Calculated properties

With r2SCAN meta-GGA, we obtain for PtYMgGe2 (I-4m2) a formation energy of -0.8 eV/atom.
Calculations on BiFr2P2 (Fmmm) with r2SCAN meta-GGA yield an average volume per atom of 44 A^3/atom.
Calculations on AlInAg2O2Se2 (P1) with MACE-MPA-0 (machine-learned potential) yield an arithmetic mean of the Voigt and Reuss shear moduli of 14.18 GPa, an aggregate Young's modulus Y (VRH) of 37.33 GPa, a ν (Hill average) of 0.316, an aggregate compressional wave velocity VP of 3.130 km s⁻¹, a transverse elastic wave velocity in the polycrystal of 1.623 km s⁻¹ and a ΘD (elastic) of 195.7 K.
With WC, we obtain for rock-salt YN (Fm-3m) (+1.5% biaxial strain in the (001) plane) a strain energy of 7.451 meV/atom and a ⟨σ∥⟩ (tension positive) of 5.333 GPa.
Calculations on IrMo3Zr2 (R-3m) (shear strain of +4.5% between the [11-20] and [1-100] directions) with PET-MAD-S 1.6 (machine-learned potential) yield a strain energy of 7.165 meV/atom and a τ_shear of 2.925 GPa.
Calculations on Al2CuZnPd4 (Cmmm) with DFT-LDA yield a N(E) within ~0.4 eV of EF of 0.335 states/eV per atom.
With PBEsol+U+SOC, we obtain for Y3As2Bi (P-3m1) a N(E) within ~0.2 eV of EF of 0.254 states/eV per atom.
With DFT (PBEsol), we obtain for Y4SbS3 (I4/mmm) a lowest zone-center optical phonon frequency (negative if imaginary) of 69.15 1/cm, a basal-plane ρe-ph at 300 K of 33.74 μΩ cm, a phonon-induced electrical resistivity in the c direction at 300 K of 44.87 μΩ cm, a λ of 0.671 and a conduction-electron mean free path at 300 K of 3.987 nm.
Calculations on NbVN2 (P-6) with DFT (PBEsol) yield a lowest zone-center optical phonon frequency (negative if imaginary) of 239.1 1/cm.
Calculations on Ba2Li2SbAs (P-6m2) with DFT (PBEsol) yield a mh* (harmonic average over directions) of 0.192 m₀, an arithmetic mean of the Voigt and Reuss shear moduli of 26.34 GPa, an aggregate Young's modulus Y (VRH) of 63.38 GPa, a C11 of 75.80 GPa and a C12 of 16.45 GPa.
Calculations on Y2ScInN4 (Pmmm) (at 2.5 GPa) with PBEsol on HSE06 bands+SOC yield a directionally averaged electron mobility at 300 K of 330.7 cm2/V·s.
Calculations on MgZnZr2Bi2 (Imma) with PET-OMAD-S (machine-learned potential) yield a formation energy of -0.3 eV/atom.
With PET-OMat-S (machine-learned potential), we obtain for TaHf3CN3 (P3m1) a bulk modulus B0 of 252 GPa.
With N12-SX, we obtain for LuZr3N4 (Pm-3m) a theoretical E_gap of 0.0 eV.
Calculations on YLi2SbTeSe3 (Pm) with DFT (PBEsol) yield a formation energy of -1.1 eV/atom.
Calculations on Rb2CdF2Br2 (I4/mmm) with BEEF-vdW yield a CBM effective mass of 0.48 m₀.
Calculations on Sr3GeN3 (R-3) with DFT (PBEsol) yield a theoretical Eg (direct) of 0.606 eV.
With MS1, we obtain for In2MgRh3 (P-3m1) an average volume per atom of 16 A^3/atom.
Calculations on γ-TiCu (P4/nmm) (+2.4% biaxial strain in the (100) plane) with DFT (PBEsol) yield an average volume per atom of 14 A^3/atom. In experiments on unstrained TiCu (P4/nmm), the volume is 14.22 Å³/atom (diffraction).
Calculations on Li2RbF3 (Immm) with mBEEF yield a formation energy of -3.1 eV/atom.
Calculations on BSiPN4 (R3) with PBEsol+D3(BJ) (remark: doubtful: it includes the strain energy of another functional's geometry) yield a formation energy of -1.0 eV/atom.
With TASK, we obtain for Ge3C (P3m1) (-1.6% biaxial strain in the (10-10) plane) a theoretical E_gap of 0.0 eV.
With r2SCAN meta-GGA, we obtain for Li6YLuP4 (C2/m) an average volume per atom of 16 A^3/atom.
Calculations on YScIn2N4 (P4mm) (+1% biaxial strain in the (001) plane) with r2SCAN meta-GGA yield a strain energy of 2.284 meV/atom and a ⟨σ∥⟩ (tension positive) of 2.774 GPa.